{"compound": "GdAg4Cd", "space_group": "F-43m", "system": "(100) surface", "method": "DFT (r2SCAN)", "specific surface energy [J/m²]": 1.1}
{"compound": "La3Sc2Ga3O12", "space_group": "Ia-3d", "method": "DFT (r2SCAN)", "magnetic moment [Bohr magnetons per atom]": 0.0}
{"compound": "In5Bi2Te", "space_group": "Cm", "method": "r2SCAN+rVV10", "unscreened plasma frequency along a [eV]": 5.22, "plasma frequency ωp along b [eV]": 6.13, "ωp (E ∥ c) [eV]": 4.98, "plasma frequency maximized over polarization directions [eV]": 6.13}
{"compound": "B1 Co6 Zr2", "space_group": "Fm-3m, no. 225", "method": "DFT (r2SCAN)", "magnetic moment [Bohr magnetons per atom]": 0.3}
{"compound": "C4 Hf8 N3(010) slab", "space_group": "C2/m, no. 12", "method": "DFT (r2SCAN)", "specific surface energy [J/m²]": 1.9}
{"compound": "Ge3 Ta5", "space_group": "I4/mcm, no. 140", "method": "DFT (r2SCAN)", "formation enthalpy [eV atom⁻¹]": -0.4}
{"compound": "Ho2Mg", "space_group": "Cmcm", "system": "(001) surface", "method": "r2SCAN+rVV10", "specific surface energy [J/m²]": 1.2}
{"compound": "fergusonite LuNbO4", "space_group": "C2/c", "method": "hybrid DFT (HSE06)", "remark": "without LO-TO splitting", "highest phonon wavenumber at q = 0 (without LO–TO splitting) [cm^-1]": 832}
{"compound": "Sb1 Sn1 Ti6", "space_group": "Pm-3, no. 200", "method": "DFT (PBEsol)", "formation enthalpy [eV atom⁻¹]": -0.4}
{"compound": "MgCrO4", "space_group": "Cmcm", "system": "temperature: 300, mass of: Mg, mass: 65.4", "method": "Boltzmann equation in r2SCAN, with Mg's mass set to 65.4", "relative coherence contribution to the lattice thermal conductivity at 300 K (BTE, r2SCAN, one element's mass changed) [%]": 3.31, "four-phonon scattering fraction for heat-carrying modes at 300 K from the Boltzmann transport equation with r2SCAN and an altered atomic mass for one element [%]": 6.8, "Λ50 at 300 K (phonon BTE, r2SCAN, mass of one element changed) [nm]": 32.2, "κL along a at 300 K (BTE, r2SCAN, one element's mass modified) [W/m·K]": 9.81, "phonon thermal conductivity along the b axis at T = 300 K from r²SCAN Boltzmann transport calculations with the mass of one atomic species modified [W/m·K]": 6.43, "phonon thermal conductivity in the c direction at 300 K from the BTE with r2SCAN force constants and one element assigned a different mass [W/m·K]": 6.49}
{"compound": "C2 Hf1 Ta1", "space_group": "R-3m, no. 166", "method": "DFT (r2SCAN)", "Fermi velocity (RMS average) [10⁵ m/s]": 7.82, "unscreened plasma frequency along a [eV]": 5.13, "plasma frequency ωp along b [eV]": 5.13, "ωp (E ∥ c) [eV]": 5.06}
{"compound": "LiZnPS4 (lithium zinc thiophosphate)", "space_group": "I-4, no. 82", "method": "r2SCAN's bands fitted to HSE06's (with spin-orbit coupling)", "band gap used in the calculation (HSE06 with spin-orbit coupling) [eV]": 3.80}
{"compound": "zinc silicate phase III", "method": "r2SCAN+rVV10, Reuss's bound at 300 K", "r2SCAN-calculated K_Reuss at 300 K [GPa]": 83.8}
{"compound": "Al1 B1 Cu2 Se4", "space_group": "I-4, no. 82", "system": "temperature: 900, carriers: electrons, doping: 19", "method": "DFT (r2SCAN)", "relative contribution of polar optical phonons to electron scattering in the pure crystal at 900 K [%]": 88, "polar optical phonon scattering rate of electrons in the pure crystal at 900 K [per ps]": 83.7, "electron deformation potential [eV]": 7.0, "ε_inf specified in the AMSET settings": 7.8, "static dielectric constant used in AMSET": 9.5, "effective polar optical phonon energy ħω_po [meV]": 42}
{"compound": "Bi2 Ca2 O5(001) slab", "space_group": "P-1, no. 2", "method": "r2SCAN+rVV10", "specific surface energy [J/m²]": 0.8}
{"compound": "Ge8 Ni7 Pt1(02-1) slab", "space_group": "P-1, no. 2", "system": "ISPIN = 1", "method": "DFT (r2SCAN)", "specific surface energy [J/m²]": 1.4}
{"compound": "Cl3 Rh1 Te6", "space_group": "R-3c, no. 167", "method": "r2SCAN+rVV10", "lattice thermal conductivity κa at 300 K from r2SCAN BTE calculations [W/m·K]": 0.69, "κ_lat,b (300 K, BTE, r2SCAN) [W/m·K]": 0.69, "κL along c at 300 K (r2SCAN-BTE) [W/m·K]": 2.94, "MFP below which phonons contribute 50% of κ_lat at 300 K (r²SCAN, BTE) [nm]": 19.2, "isotopically pure average lattice thermal conductivity at 300 K (r2SCAN, BTE) [W/m·K]": 1.45, "τ_4ph⁻¹/τ_tot⁻¹ for heat-carrying modes (r2SCAN-BTE, T = 300 K) [%]": 14.0}
{"compound": "Al8 Sr3", "space_group": "Immm, no. 71", "method": "r2SCAN, from the optical spectrum", "Drude plasma frequency [eV]": 3.69}
{"compound": "Cr1 Se4 Ti1 V1", "space_group": "Cm, no. 8", "method": "DFT (r2SCAN)", "shear modulus [GPa]": 46, "elastic modulus (E) [GPa]": 113}
{"compound": "Pd5InAs", "space_group": "P4/mmm", "method": "DFT (r2SCAN)", "electrical resistivity due to phonon scattering at 300 K in the direction of highest conductivity (r²SCAN plus any spin-orbit coupling correction) [μΩ cm]": 9.76}
{"compound": "NiAs-type magnesium sulfide", "space_group": "P63/mmc, no. 194", "method": "r2SCAN+rVV10", "magnetic moment [Bohr magnetons per atom]": 0.0}
{"compound": "Ba4 Mg1", "space_group": "C2/m, no. 12", "method": "r2SCAN+rVV10", "formation enthalpy [eV atom⁻¹]": 0.0}
{"compound": "Ge1 Ti2", "space_group": "P-62m, no. 189", "method": "r2SCAN+rVV10, from the optical spectrum", "Drude plasma frequency [eV]": 2.67}
{"compound": "CuCr2O4 (copper chromite)", "space_group": "I41/amd, no. 141", "method": "r2SCAN+U, with HSE06's ε∞", "highest Γ-point phonon frequency including LO–TO splitting [cm^-1]": 680, "static birefringence": 5.291}
{"compound": "Na2SnS2", "space_group": "Pnma", "method": "hybrid DFT (HSE06)", "theoretical min. direct gap [eV]": 0.99, "theoretical electronic band gap Eg with SOC included [eV]": 0.95}
{"compound": "Ag1 Ga1 S3 Zn1", "space_group": "C222, no. 21", "method": "hybrid DFT (HSE06)", "theoretical band-gap energy [eV]": 2.1}
{"compound": "Ca1 In2 Ni1(130) slab", "space_group": "Cmcm, no. 63", "system": "ISPIN = 1", "method": "r2SCAN+rVV10", "specific surface energy [J/m²]": 1.0}
{"compound": "Cd2 Cs2 S3", "space_group": "C2/m, no. 12", "method": "perturbation theory (r2SCAN)", "ε_inf specified in the AMSET settings": 4.4}
{"compound": "lautite (CuAsS)", "method": "r2SCAN+rVV10", "formation enthalpy [eV atom⁻¹]": -0.2, "expt.": "formation enthalpy = -64.11 kJ/mol (298 K, EMF with Cu+ solid electrolyte)"}
{"compound": "FeCr2S4", "space_group": "C2/m", "method": "hybrid DFT (HSE06)", "theoretical band-gap energy [eV]": 1.6}
{"compound": "Zr4Co4Ge7", "space_group": "I4/mmm", "method": "DFT (PBEsol)", "frequency of the highest optical mode at q = 0 neglecting LO–TO splitting [cm^-1]": 308}
{"compound": "ZrIrGe", "space_group": "Pnma", "method": "r2SCAN, from the Fermi surface", "average Drude plasma frequency [eV]": 2.90}